orthorhombic TaTiCo6Al4 intermetallic in Pmm2, No. 25 by PBE → near-Fermi-level density of states (DOS, window half-width ≈ 0.4 eV) 0.522 states/eV per atom, spin polarisation in the vicinity of the Fermi level 30.63 %, maximum site-projected spin moment 0.611 μB, TiCo3Al2–TaCo3Al2 mixing energy (Pmma endmembers as reference) -1.425 meV/atom
TiGe2O6 in C2 by PBE → volumetric mass density 3.313 g/cc, average nearest-neighbor distance 1.767 Å, unit-cell edge length a 9.670 Å, unit-cell parameter b 5.104 Å, c 5.875 Å, cell angle beta (conventional cell) 91.56 degrees
rhombohedral ZnGePAs (11-20) surface in R3m, No. 160, 7.8 Å thin film by LDA → conduction band minimum below the vacuum level 4.91 eV
monoclinic vanadium tungsten silicide (VWSi4) in C2/m, No. 12, (110) surface, 11.7 Å thin film by LDA → vacuum work function 5.13 eV
4H-Ag in P63/mmc by LDA → near-Fermi-level density of states (DOS, window half-width ≈ 0.2 eV) 0.280 states/eV per atom, ⟨v_F⟩ 13.53 10⁵ m/s
Mg2PbP2 in P-4m2 by MACE-MPA-0 (machine-learned potential) → atomic volume 22.1 Å3/atom
AlGa2B3N6 in Cm, (010) surface, 12.9 Å film by HSE03 (remark: doubtful: the cells may differ in a second way, such as a distortion that only some of them made, so their differences needn't come from the stated change) → computed E_gap 2.74 eV
orthorhombic GeS in Pnma, sheet, 3 layers by LDA → ionization energy 5.27 eV [lab value: GeS (orthorhombic layered, Pnma): ionisation energy 5.74 eV (XPS)]
monoclinic ordered Sn0.0625Si0.25Ge0.6875 in Pm, No. 6 by r2SCAN → ΔE_f 0.04 eV/atom
monoclinic lithium bismuth indium telluride (LiBi8InTe14) in P2/m, No. 10 by PBE+D3(BJ) → atomic volume 32.2 Å3/atom
NaLiNb2O6 in R3 by PBE → ΔE_f -2.57 eV/atom
tetragonal NiSe (nickel(II) selenide) in P4/nmm, No. 129, two-dimensional (2D) nanosheet, 1 monolayer by PBE+D3(BJ) (remark: doubtful) → near-Fermi-level density of states (DOS, window half-width ≈ 0.2 eV) 1.408 states/eV per atom